DFT results

[PET-OMat-S (machine-learned potential)] tetragonal NiCs2BrCl5 (No. 107), (001)-plane biaxial strain: +2.4%: volume = 33.1 Å³/atom
[DFT-HSE06] CsRbCd2SbAs (P4mm): volume = 33.6 Å³/atom
[DFT-r2SCAN] Pd7Ni2Sn2Sb (P-3m1), at 4 GPa: volume = 15.2 Å³/atom
[DFT-PBEsol] rhombohedral Ni7Ag (No. 166): volume = 11.2 Å³/atom
[PET-OMat-S+D3(BJ) (machine-learned potential)] triclinic C6H14N4O4S2 (No. 2), pressure: 1 GPa: volume = 9.3 Å³/atom; vs measured: C6H14N4O4S2 (P-1) at ambient pressure: volume = 10.37 Å³/atom (100 K, diffraction)
[SOGGA] orthorhombic W3Mo5Ta (No. 44): volume = 15.6 Å³/atom
[BEEF-vdW] trigonal Al2Cu6Ni3Ir (No. 156): volume = 12.4 Å³/atom
[DFT-HSE06] orthorhombic TiCdO3 (No. 62): volume = 10.9 Å³/atom; vs measured: TiCdO3 (Pna21): volume = 11.03 Å³/atom (diffraction)
[PET-MAD-S 1.6 (machine-learned potential)] hexagonal IrSb (No. 186): volume = 25.2 Å³/atom
[r2SCAN+SOC] tetragonal ordered LaPd2As1.5Sb0.5 (No. 115): volume = 20.5 Å³/atom
[DFT-PBEsol] monoclinic TaCaBa2O6 (No. 12), (001)-plane biaxial strain: +0.5%: volume = 15.2 Å³/atom
[DFT-PBEsol] InPd2SnBi (C2/m): volume = 22.1 Å³/atom
[PBEsol+SOC] rhombohedral In8Pt6Si (No. 148): volume = 19.2 Å³/atom
[DFT-PBEsol] trigonal RhLiSe2 (No. 164): volume = 17.5 Å³/atom
[DFT-r2SCAN] monoclinic Au2Ni (No. 12) (remark: doubtful): volume = 15.2 Å³/atom
[vdW-DF2] trigonal ordered MoTaS1.5Te2.5 (No. 156): volume = 26.6 Å³/atom
[DFT-PBEsol] Ni3In (P63/mmc): volume = 12.5 Å³/atom
[GFN1-xTB (tight binding)] monoclinic Al4Ga2P5As (No. 8): volume = 21.8 Å³/atom
[PET-MAD-S 1.6+D3(BJ) (machine-learned potential)] orthorhombic VInO4: volume = 13.4 Å³/atom; vs measured: volume = 13.53 Å³/atom (diffraction)
[DFT-r2SCAN] orthorhombic ordered Cd0.6Hg0.4S (No. 44): volume = 25.7 Å³/atom
[DFT-r2SCAN] tetragonal AlZn2NaSe4 (No. 121): volume = 24.5 Å³/atom
[HSE12s] cubic GaPdIrFe (No. 216): volume = 14.0 Å³/atom
[DFT-r2SCAN] orthorhombic ZnAg2Pt6 (No. 69), (001)-plane biaxial strain: +1.2%: volume = 15.5 Å³/atom
[DFT-PBEsol] AuCuIn2Pb4 (P3m1): volume = 26.2 Å³/atom
[DFT-PBEsol] tetragonal Cu2SrO2 (No. 141), (100)-plane biaxial strain: -1%: volume = 14.2 Å³/atom
[DFT-PBEsol] Rb2SnBr2I2 (I4/mmm): volume = 42.6 Å³/atom
[DFT-PBEsol] Zr2FeRh (Cmmm): volume = 16.4 Å³/atom
[rev-vdW-DF2] orthorhombic BS (No. 42): volume = 13.8 Å³/atom
[rev-vdW-DF2] trigonal ZrSeTe (No. 156): volume = 27.6 Å³/atom
[DFT-r2SCAN] monoclinic Al2F3 (No. 12) (remark: doubtful: two programs disagree under PBEsol): volume = 16.7 Å³/atom
[DFT-r2SCAN] tetragonal PbTi7 (No. 139): volume = 18.0 Å³/atom
[DFT-HSE06] tetragonal Al2CoPt2 (No. 139): volume = 14.5 Å³/atom